Crystal  Space group  System  Theory  Remark  Result  experimental value
WZ indium monoarsenide  -  -0.8% uniaxial strain along [0001]  DFT-PBEsol  -  volume 28 A^3/atom  unstrained InAs (F-43m): volume 27.79 Å³/atom (diffraction)
Zr2N2S  I4/mmm, No. 139  -  HSE12  -  calculated E_g (direct) 2.459 eV  -
FrGaTe2  P63/mmc, No. 194  -  DFT (LDA)  -  bulk modulus K 35 GPa  -
TiNiCuAl  F-43m, No. 216  +0.5% biaxial strain in the (001) plane  DFT-r2SCAN  without LO-TO splitting  highest Γ-point phonon frequency 320 cm-1  -
Nb5Mo3  Cmmm, No. 65  -  r²SCAN+SOC  -  volume 17 A^3/atom  -
CoPd5  P-62m, No. 189  -  MEAM (force field)  without LO-TO splitting  highest Γ-point phonon frequency 245 cm-1  -
SrPdPt2O6  Cmmm  +4.5% biaxial strain in the (100) plane, other dimensions held  SevenNet-0 (machine-learned potential)  without LO-TO splitting  highest Γ-point phonon frequency 597 cm-1  -
Ba3Sr4O7  Immm  -  DFT-PBEsol  -  volume 19 A^3/atom  -
MgZnSSe  Pmm2  -1% biaxial strain in the (001) plane  MS0  -  volume 23 A^3/atom  -
BaLu2O4  Cmcm  -  r²SCAN+rVV10  -  ΔH_f -3.6 eV per atom  -
Sr3Li2Mg2P4  P-3m1, No. 164  -  DFT-HSE06  -  frequency of the lowest Γ-point optical mode (negative values denote imaginary frequencies) 71.58 cm-1  -
Cd3Hg2Te5  Imm2  -  PET-OMat-S+D3(BJ) (machine-learned potential)  without LO-TO splitting  highest Γ-point phonon frequency 150 cm-1  -
NiAlGe  F-43m, No. 216  at 16 GPa  DFT-HSE06  -  volume 13 A^3/atom  -
Ga2NSb  Pmc21, No. 26  at 4 GPa  DFT-r2SCAN  -  electronic DOS in a window of about ±0.2 eV centered on the Fermi energy 0.166 states/eV per atom  -
TiVSi  P4/nmm, No. 129  +2% uniaxial strain along [100]  DFT (LDA)  -  volume 14 A^3/atom  -
VGaCo2  P4/mmm, No. 123  -  DFT-HSE06  -  volume 12 A^3/atom  VGaCo2 (Fm-3m): volume 12.08 Å³/atom (diffraction)